crystal, symmetry, case, method, formation energy per atom [eV/atom], experimental value
Th4Si3S, Cmmm, -, r2SCAN, -1.09, -
La7MnTa8O8N16, No. 1, -, HSE06, -1.93, -
KScO2, R-3m, -, HSE06, -2.86, -
Mn3Al9Sn, No. 194, -, r2SCAN, -0.07, -
Sc5Si6, No. 65, -, r2SCAN, -0.76, -
CeSiO4, I41/amd, -, HSEsol, -3.28, "formation enthalpy = -1972 kJ/mol (powder, 298 K, oxide melt solution calorimetry)"
CePt2Si2, P4/nmm, -, r2SCAN, -1.18, -
Zr2PTe, No. 160, -, r2SCAN, -1.30, -
CrNi6In, No. 123, -, r2SCAN, -0.01, -
orthorhombic germanium(II) sulfide, No. 62, non-spin-polarized, r2SCAN+rVV10, -0.28, "GeS (Pnma): formation enthalpy = -69 kJ/mol, or -0.358 eV/atom (298 K)"
Tb2Pd5Ge2, No. 123, -, r2SCAN, -0.90, -
Co2Ge3, C2/c, -, r2SCAN, 0.01, -
Cs2Mg3SnP4, No. 8, -, r2SCAN, -0.66, -
HfTa2Te6, No. 12, -, r2SCAN+rVV10, -0.57, -
NeV8C6, No. 71, non-spin-polarized, r2SCAN, -0.17, -
Be2PbGeP4, I-4, -, r2SCAN, -0.20, -
BaSn3O4, No. 190, -, r2SCANh, -1.84, -
Cu12TaO4(PO4)3, No. 156, -, r2SCANh, -1.33, -
Zn2Sn2SbP3, No. 5, -, r2SCAN, -0.20, -
CaLaN4, No. 123, -, r2SCAN, -0.79, -
ScZr3Co2, No. 227, -, r2SCAN, -0.08, -
1T-HfSe2, P-3m1, -, optB86b-vdW, -1.34, -
nickel(II) tellurite, No. 62, -, r2SCAN+U, -1.18, -
CoNiSi4, No. 166, -, r2SCAN, -0.42, -